DFT results

Q: What does r2SCAN give for Sc5Mg2Cu2In (P4/mbm)?
A: The R at λ = 450 nm is 51 %, the R at λ = 550 nm is 53 %, the R at λ = 633 nm is 51 % and the R at λ = 650 nm is 51 %.

Task: estimate the HSE06 result for CsK2BAs2 (C2/c).
Answer: theoretical direct band gap 2.58 eV and theoretical SOC-corrected band gap 2.07 eV

Q: What does r2SCAN+U give for MgW2O6 (No. 31)?
A: The absolute value of the spin moment μS at the W site (SOC included) is 0.38 Bohr magnetons.

Task: estimate the r2SCAN+rVV10 result for C9H10ClF2NPd (P-1).
Answer: volume 9.9 A^3/atom
As measured, C9H10ClF2NPd (P-1) has a volume of 10.46 Å³/atom (110 K, diffraction).

Task: estimate the r2SCAN result for Sc4MgAg5 (P4/mmm).
Answer: volume 19.6 A^3/atom

Q: What does r2SCAN + spin-orbit coupling give for CsRb2CdBr5 (No. 140)?
A: The valence-band spin splitting is 0.00 meV, the valence-band spin-splitting coefficient α is 0.00 eV Å, the conduction-band spin splitting is 0.00 meV and the conduction band spin splitting parameter αc is 0.00 eV Å.

Q: What does r2SCAN give for Ba2Pt6GeSb (No. 166)?
A: The theoretical electronic band gap is 0.00 eV.

Task: estimate the r2SCAN result for VCo3 (No. 194).
Answer: plasma frequency 2.80 eV, √⟨v_F²⟩ 2.12 ×10⁵ m/s, bulk resistivity × electron mean free path 17.2 ×10⁻¹⁶ Ω m², min. plasma freq. 2.43 eV, largest principal value of ωp 2.96 eV and best-axis ρλ 16.9 ×10⁻¹⁶ Ω m²

Q: What does r2SCAN give for RhPt9Zn2 (No. 123)?
A: The electric field gradient Vzz at Rh is 2.34 ×10²¹ V/m², the Rh quadrupolar asymmetry parameter ηQ is 0.00, the electric field gradient Vzz at Zn is -0.19 ×10²¹ V/m², the Zn quadrupolar asymmetry parameter ηQ is 0.00, the abs(CQ) for Zn is 0.565 MHz and the highest Zn NQR frequency is 0.170 MHz.

Task: estimate the r2SCAN result for Ca2PdAu3 (No. 25) (remark: metallic, and in good metals electrons carry most of the heat).
Answer: B/G ratio 4.28, vl 2.99 km s⁻¹, shear wave velocity 1.26 km s⁻¹, average sound speed v_avg 1.43 km s⁻¹, Debye temperature 151 K and minimum phonon thermal conductivity 0.39 W m⁻¹ K⁻¹

Q: What does r2SCAN+U give for CeBi2MnO6 (R3)?
A: The ΔEf is -2.10 eV/atom.

Task: estimate the r2SCAN result for BaSr2CaCu (No. 123).
Answer: wavelength of the reflectance dip 430 nm and reflectance at the dip 43 %

Task: estimate the r2SCAN result for TaNb2Mo (F-43m).
Answer: Ta 5d electron count per atom (filled states) 3.9, band center ε_5d − EF of occupied Ta states -1.80 eV, Nb 4d electron count per atom (filled states) 4.3, band center ε_4d − EF of occupied Nb states -1.79 eV, Mo 4d electron count per atom (filled states) 5.3 and band center ε_4d − EF of occupied Mo states -1.89 eV

Task: estimate the r2SCAN result for BaCaCuGe2Si (No. 69).
Answer: electric field gradient Vzz at Ge 8.53 ×10²¹ V/m², Ge quadrupolar asymmetry parameter ηQ 0.02, abs(CQ) for Ge 40.4 MHz, highest Ge NQR frequency 6.74 MHz, electric field gradient Vzz at Si -2.55 ×10²¹ V/m² and Si quadrupolar asymmetry parameter ηQ 0.74

Q: What does r2SCAN+rVV10 give for K2ReI2Br4 (No. 12)?
A: The mean atoms-in-molecules (AIM) charge on K is 0.86 e, the mean atoms-in-molecules (AIM) charge on Re is 1.33 e, the mean atoms-in-molecules (AIM) charge on I is -0.43 e and the mean atoms-in-molecules (AIM) charge on Br is -0.55 e.

Task: estimate the r2SCAN result for La3RuAl3Ge2 (No. 189).
Answer: g(EF) 0.45 per eV per atom